{"compound": "kesterite-type copper zinc germanium sulfide", "method": "r2SCANh", "calculated least direct gap [eV]": 1.82, "experiment": "band gap = 1.85 eV (kesterite, direct)"}
{"compound": "rocksalt potassium bromide", "space_group": "Fm-3m", "method": "PBE+D3", "calculated least direct gap [eV]": 4.48, "experiment": "band gap = 7.4 eV"}
{"compound": "Cs3Bi2I6Cl3", "space_group": "P-3m1", "system": "geometry from r2SCAN plus rVV10 nonlocal correlation", "method": "G0W0@r2SCAN", "calculated least direct gap [eV]": 3.55, "experiment": "optical gap = 2.07 eV"}
{"compound": "tetradymite-type Sb2Te2Se", "method": "B3LYP", "remark": "it relaxed far from the starting structure", "calculated least direct gap [eV]": 1.63, "experiment": "band gap = 0.34 eV (296 K, optical transmission)"}
{"compound": "langasite-type STGS", "method": "HSE06, corrected for spin-orbit coupling", "calculated least direct gap [eV]": 5.89}
{"compound": "Bi2MnTe4 (manganese bismuth telluride)", "space_group": "R-3m", "method": "PBE0", "calculated least direct gap [eV]": 1.98, "experiment": "band gap = 0.17 eV (single crystal, 30 K, infrared interband onset)"}
{"compound": "CdCl2-type ferrous chloride", "method": "r2SCAN0", "calculated least direct gap [eV]": 4.93}
{"compound": "RbSn2Br5", "space_group": "I4/mcm", "system": "geometry from r2SCAN plus rVV10 nonlocal correlation", "method": "PBEsol-1/2", "calculated least direct gap [eV]": 3.64, "experiment": "optical gap = 3.08 eV (powder, 295 K, diffuse reflectance)"}
{"compound": "alpha-Cd3P2", "space_group": "P42/nmc", "system": "on the r2SCAN structure", "method": "HSE06 hybrid DFT", "calculated least direct gap [eV]": 0.67, "experiment": "band gap = 0.55 eV (tetragonal, low (cryogenic) temperature)"}
{"compound": "ZnAs2 (zinc diarsenide)", "space_group": "P2_1/c", "system": "using the r²SCAN-relaxed structure", "method": "r2SCAN0", "calculated least direct gap [eV]": 1.65, "experiment": "band gap = 0.92 eV"}
{"compound": "Ba3InS4Cl", "space_group": "I4/mcm", "method": "r2SCAN0", "calculated least direct gap [eV]": 5.01}
{"compound": "calcite-type manganese carbonate", "method": "HSE06 hybrid DFT", "calculated least direct gap [eV]": 5.67}
{"compound": "KInSe2", "space_group": "C2/c", "method": "DFT-LDA", "calculated least direct gap [eV]": 1.47, "experiment": "KInSe2 (C2/c): optical gap = 2.71 eV (at an unstated temperature, from a Tauc plot of absorption, on a film)"}
{"compound": "CsTmZnTe3", "space_group": "Cmcm", "system": "geometry from r2SCAN plus rVV10 nonlocal correlation", "method": "an optimally tuned hybrid", "remark": "4f levels left out", "calculated least direct gap [eV]": 2.69}
{"compound": "Ag7PbP3S12", "space_group": "P2_1/c", "system": "using the r²SCAN-relaxed structure", "method": "G0W0@r2SCAN, plus r2SCAN's shift by spin-orbit coupling", "calculated least direct gap [eV]": 2.54}
{"compound": "Li(H2SeO3)(HSeO3) (lithium trihydrogen selenite)", "space_group": "Pc", "method": "B3LYP", "remark": "it relaxed far from the starting structure", "calculated least direct gap [eV]": 6.29, "experiment": "optical gap = 4.9 eV (single crystal, 293 K, optical absorption edge)"}